With PET-OMat-S (machine-learned potential), we obtain for In3NAs2 (space group I-4m2) a C44 of 34.35 GPa, a ν_H of 0.301, a H_V (empirical estimate) of 4.296 GPa, a longitudinal sound velocity v_l (polycrystalline) of 4.163 km s⁻¹, a polycrystalline transverse sound velocity of 2.220 km s⁻¹ and an elastic-constant Debye temperature T_D of 254.7 K.
Experimentally, Al0.75Ga0.25N (alloy, wurtzite, P63mc) has a band gap of 5.25 eV (film, 300 K, deep-UV photoluminescence). Calculations on Al3GaN4 (space group P3m1, No. 156) with HSE06 hybrid DFT yield a calculated electronic band gap of 4.51 eV.
With PET-OMAD-S (machine-learned potential), we obtain for ZnPb2S2Te (space group I4mm, No. 107) (P = 4.5 GPa) an atomic volume of 25.1 Å3/atom.
Calculations on cristobalite-like BAsO4 with r2SCAN meta-GGA yield a ΔE_f of -1.83 eV/atom.
With DFT (PBEsol), we obtain for Al3Ga3In2N8 (space group Pm, No. 6) (biaxially strained by -2% in the (001) plane) a m_h* (harmonic average over directions) of 0.594 m0, a strain energy E_s of 11.56 meV per atom and an average of the two in-plane principal stresses (tension taken as positive) of -7.800 GPa.
Calculations on TaHfC2 (space group P4/mmm, No. 123) (in the unit cell of VTaC2) with DFT (PBEsol) yield a mean nearest-neighbour distance of 2.152 angstrom and an avg. NN distance at the Hf site (6 neighbors) of 2.158 angstrom.
With optB86b-vdW, we obtain for Pt4ZrY (space group F-43m, No. 216) (P = 15 GPa) an atomic volume of 16.9 Å3/atom.
Calculations on InBAsSb (space group Pm, No. 6) with r2SCAN meta-GGA yield an atomic volume of 23.1 Å3/atom.
With DFT (PBE), we obtain for RuPdIr2Si8 (space group P2/m) (at 2.5 GPa) an atomic volume of 15.4 Å3/atom.
Calculations on ScGaBN3 (space group P3m1, No. 156) (in the unit cell of GaAlBN3) with DFT (PBE) (remark: doubtful) yield a m_h* (harmonic average over directions) of 0.773 m0.
Calculations on GaAgOSe (space group R3m, No. 160) with MACE-MPA-0 (machine-learned potential) yield a ΔE_f of -0.55 eV/atom.
Experiment gives Cu (Fm-3m) a density of 8.9 g/cm³ (fcc) and a = 3.61 Å (fcc, 298 K). With DFT (PBE), we obtain for face-centered cubic Cu a D_calc of 8.730 g/cc, a mean nearest-neighbour distance of 2.576 angstrom, an a-axis length of 3.643 angstrom and an avg. NN distance at the Cu site (12 neighbors) of 2.576 angstrom.
Calculations on CsO (space group Immm, No. 71) (biaxially strained by +2% in the (100) plane) with AM05 yield a calculated electronic band gap of 1.87 eV.
Calculations on YAg3Br6 (space group Fm-3m, No. 225) with DFT (PBEsol) yield an atomic volume of 31.6 Å3/atom.
With DFT (PBEsol), we obtain for Ag3LiPt2H4 (space group C2, No. 5) a calculated electronic band gap of 0.00 eV.
Calculations on FeCoPt2 (space group Fm-3m) with DFT (PBEsol) (remark: not the ground state) yield a largest single-site spin moment (m_max) of 2.980 μB.